Calculated properties

When AgAlS2 (P3m1) at ambient pressure is measured, the volume is 18.14 Å³/atom (diffraction).
Task: estimate the DFT (LDA) result for AgAlS2 (space group Pna2_1) (under 6 GPa).
Answer: atomic volume 18.9 Å³ per atom

When unstrained V2O5 (Pmmn) is measured, the smallest direct gap is 2.3 eV (powder, diffuse reflectance).
Task: estimate the hybrid DFT (HSE06) result for α-V2O5 (space group Pmmn) (+3% biaxial strain in the (100) plane).
Answer: calculated lowest direct bandgap 3.838 eV